Simulation summary

We ran GGA-PBEsol on LuCu₄In (space group #216) (biaxial ε_∥ = +1.2%, (001) plane) and found that its volume is 14.9 Å³/atom.

We ran SevenNet-l3i5 (machine-learned potential) on MgV₂Te₄ (space group #12) and found that its volume is 25.7 Å³/atom.

When K₂ZrTeO₆ (space group #225) is calculated with r²SCAN, the volume is 13.0 Å³/atom.

We ran r²SCAN on BaZrO3 (space group P63/mmc) and found that its volume is 15.5 Å³/atom. Measurements on BaZrO3 (Pm-3m) find a volume of 14.73 Å³/atom (diffraction).

We ran SOGGA11 on Rh₂CdHg₃ (space group #65) and found that its volume is 18.6 Å³/atom.

We ran HSE on Sc4AlGa3 (space group Cm) (at 20 GPa) and found that its volume is 16.6 Å³/atom.

We ran GGA-PBEsol on TiSi3C4 (space group P3m1) (at 7.5 GPa) and found that its volume is 10.6 Å³/atom.

When Ti₃TaGe₂ (space group #164) is calculated with r²SCAN, the volume is 15.8 Å³/atom.

When Cu₂InAlO₄ (space group #10) is calculated with vdW-DF-C09, the volume is 11.9 Å³/atom.

When BaMg₂Au₂ (space group #139) is calculated with HSE03+SOC, the volume is 25.4 Å³/atom.

When K2RhO2F (space group P-3m1) is calculated with GGA-PBEsol, the volume is 13.7 Å³/atom.

When Re₂Al (space group #139) is calculated with GGA-PBEsol, the volume is 14.1 Å³/atom.

We ran PET-OMAD-S+D3(BJ) (machine-learned potential) on orthorhombic disilver selenide (remark: doubtful: it relaxed to a cell whose proportions differ from the given one's by over 8%) and found that its volume is 18.0 Å³/atom. In experiments on it, the volume is 19.86 Å³/atom (290 K, diffraction).

When CaZnSi (space group #63) is calculated with r²SCAN, the volume is 21.0 Å³/atom.

When Ba₂ZrTiSe₆ (space group #225) is calculated with MACE-MPA-0 (machine-learned potential), the volume is 27.6 Å³/atom.

When Hf₄InGaC₂ (space group #187) is calculated with r²SCAN, the volume is 16.9 Å³/atom.

We ran r2SCAN+D3(BJ) on RbBaHgAs (space group #216) and found that its volume is 33.2 Å³/atom.

When ScGaAl₂N₄ (space group #10) is calculated with PET-OMAD-S (machine-learned potential), the volume is 9.3 Å³/atom.

We ran GGA-PBEsol on Be₂Hg₄Te₅Se (space group #8) and found that its volume is 28.5 Å³/atom.

When Ba₂ZrSnO₆ (space group #225) is calculated with rigid-ion Morse (force field), the volume is 14.4 Å³/atom.

We ran PBEsol+D3 on BeZnSe₂ (space group #122) and found that its volume is 19.0 Å³/atom.

When Ag₂BiSbSe₄ (space group #10) is calculated with r²SCAN, the volume is 24.4 Å³/atom.

We ran EAM (force field) on 4H-metallic silver and found that its volume is 17.1 Å³/atom. When Ag (P63/mmc) is measured, the volume is 18.04 Å³/atom (diffraction).

We ran GGA-PBEsol on MgWO4 (space group I41/a) and found that its volume is 10.8 Å³/atom. Experimentally, MgWO4 (P2/c) has a volume of 11.00 Å³/atom (diffraction).